Simulation summary

crystal	symmetry	system	theory	remark	result	measured
Cu1 Ir3	Cmmm, no. 65	[100] axis strained uniaxially by -1.2%	PET-OMat-S (machine-learned potential)	without LO-TO splitting	highest zone-center phonon 215 cm-1	-
Mg1 O1 Y3	Pm-3m, no. 221	-	DFT-r2SCAN	-	bulk modulus 74 GPa	-
Si7 Sn1	Cm, no. 8	-0.8% (001) biaxial strain	GW (G0W0 from HSE06)	-	calculated smallest direct gap 1.183 eV	-
Ag1 Cu3 Ru2	Amm2, no. 38	under 6 GPa	DFT-r2SCAN	-	lowest optical phonon at the zone centre (negative if imaginary) 60.03 cm⁻¹	-
Mg2 O3 S3 Sc1 W1	P1, no. 1	-	r2SCAN+D3(BJ)-ATM	-	calculated band gap 0.00 eV	-
MgCdNb2S7	C2	-	r2SCAN+rVV10	doubtful: it includes the strain energy of another functional's geometry	energy of mixing from Mg2Nb2S7 and Cd2Nb2S7 in the C2/m structure -0.104 meV/atom	-
Al1 Pt4	I4/m, no. 87	-	DFT-PBEsol	-	volume 14.8 Å³/atom	-
Ca1 Ni4 O8	R-3m, no. 166	[0001] axis strained uniaxially by -1.5%	DFT-r2SCAN	-	lattice constant a 5.668 Å; lattice constant c 16.44 Å; density 4.387 g/cm³; mean distance to the nearest neighbour 1.917 Å; shortest distance from Ca to its first shell of neighbours 2.341 Å; longest distance from Ca to its first shell of neighbours 2.341 Å	-
Ba1 Se2 Sr1 Te2 Ti1	P21, no. 4	-	GW (G0W0 from r2SCAN)	-	calculated band gap 2.93 eV	-
Ag1 Ga1 Mg2 S4	I-42m, no. 121	-	PBE0	-	calculated band gap 3.97 eV	-
Ba4SSe3	P4/mmm	-	DFT (LDA)	-	lowest optical phonon at the zone centre (negative if imaginary) 38.93 cm⁻¹	-
titanium diselenide	P63mc, no. 186	-0.8% (0001) biaxial strain	r2SCAN+D3(BJ)	-	volume 21.9 Å³/atom	unstrained TiSe2 (P-3m1): volume = 21.60 Å³/atom (diffraction)
Ag1 Pt2 Ta1	I4/mmm, no. 139	-	DFT-PBEsol	-	volume 15.6 Å³/atom	-
Ag1 In1 Mn2 Te4	I-42m, no. 121	+0.75% (001) biaxial strain	DFT-HSE06	-	calculated band gap 2.04 eV	-
Ge1 Si1	R-3m, no. 166	-1.5% (0001) biaxial strain	DFT-r2SCAN	-	calculated smallest direct gap 0.945 eV	-
hexagonal La2O3	P-3m1	-	r2SCAN+D3(BJ)	-	static dielectric constant 24.9	static permittivity = 30 (approximate)
Ir3 Pt1 Sn8	Pm-3m, no. 221	-	DFT-r2SCAN	-	highest zone-centre vibration of the computed cell 179.7 cm⁻¹	-
Al3 Ga1 N4	Amm2, no. 38	-	evGW0@PBEsol	-	calculated smallest direct gap 4.736 eV	Al3 Ga1 N4 (alloy, P63mc): band gap = 5.2 eV (film, doped, 295 K, photoluminescence)
Cd1 Co1 Ni1 Pb1	F-43m, no. 216	at the lattice parameters of CdRhNiPb	SevenNet-0 (machine-learned potential)	-	lowest optical phonon at the zone centre (negative if imaginary) 39.84 cm⁻¹	-
Mg4 O8 Si1 Sn1	P3m1, no. 156	-	WC	doubtful: it includes the strain energy of another functional's geometry	formation energy -2.47 eV/atom	-
Ga2 Po1 Te4	I4/m, no. 87	-	DFT-PBEsol	-	bulk modulus 22 GPa	-
As2 Lu1 P1	Pm, no. 6	at the lattice parameters of LaAs2P	DFT-HSE06	doubtful	calculated smallest direct gap 0.752 eV	-
Al1 As8 Ga3 In4	P-4m2, no. 115	-	DFT-r2SCAN	-	calculated smallest direct gap 0.504 eV	-
S1 Se7 Ti1 Zr3	P3m1, no. 156	+0.5% (0001) biaxial strain	TASK	-	calculated band gap 0.63 eV	-